Simulation summary

According to hybrid DFT (HSE06), cadmium scandium oxide (CdSc₂O₄) (No. 111) has a second-order elastic constant C33 of 95.51 GPa, a second-order elastic constant C44 of 33.37 GPa and a Poisson's ratio (Hill) of 0.359. At the hybrid DFT (HSE06) level, the Rh-Al compound Rh₂Al₃ (No. 164) shows a second-order elastic constant C33 of 288.1 GPa, a second-order elastic constant C44 of 37.45 GPa, a Poisson's ratio (Hill) of 0.356, a longitudinal wave velocity of the polycrystalline aggregate of 6.087 km/s, an aggregate shear-wave velocity VS of 2.878 km/s and an elastic-constant Debye temperature TD of 389.6 K. At the DFT (r2SCAN) level, IrTi4Al5 (P4/mmm) shows a second-order elastic constant C33 of 178.7 GPa, a second-order elastic constant C44 of 123.5 GPa, a Poisson's ratio (Hill) of 0.241, a longitudinal wave velocity of the polycrystalline aggregate of 6.700 km/s, an aggregate shear-wave velocity VS of 3.913 km/s and an elastic-constant Debye temperature TD of 516.4 K. According to optB88-vdW, CO₂ (No. 136) has a second-order elastic constant C33 of 16.73 GPa, a second-order elastic constant C44 of 9.49 GPa and a Poisson's ratio (Hill) of 0.314. In experiments on CO2 (Pa-3), the Poisson's ratio is 0.26 (80 K). At the rVV10 level, lead nickel bromide (PbNi₂Br₆) (No. 162) shows a second-order elastic constant C33 of 27.99 GPa, a second-order elastic constant C44 of 1.79 GPa, a largest local magnetic moment (spin contribution) of 1.419 Bohr magnetons and a Poisson's ratio (Hill) of 0.365. According to hybrid DFT (HSE06), Ca2GeO4 (I4/mmm) (at 16 GPa) has a second-order elastic constant C33 of 419.1 GPa, a second-order elastic constant C44 of 103.5 GPa, a Poisson's ratio (Hill) of 0.278, a longitudinal wave velocity of the polycrystalline aggregate of 8.887 km/s, an aggregate shear-wave velocity VS of 4.928 km/s and an elastic-constant Debye temperature TD of 741.5 K. According to hybrid DFT (HSE06), the Ti-Pt-Sn compound TiPt₆Sn (No. 123) has a second-order elastic constant C33 of 323.3 GPa, a second-order elastic constant C44 of 96.67 GPa, a Poisson's ratio (Hill) of 0.338, a longitudinal wave velocity of the polycrystalline aggregate of 4.468 km/s, an aggregate shear-wave velocity VS of 2.210 km/s and an elastic-constant Debye temperature TD of 295.9 K. At the DFT (PBEsol) level, La₆O₆SeS₂ (No. 162) shows a second-order elastic constant C33 of 167.2 GPa, a second-order elastic constant C44 of 63.60 GPa, a Poisson's ratio (Hill) of 0.286, a longitudinal wave velocity of the polycrystalline aggregate of 5.370 km/s, an aggregate shear-wave velocity VS of 2.939 km/s and an elastic-constant Debye temperature TD of 362.4 K.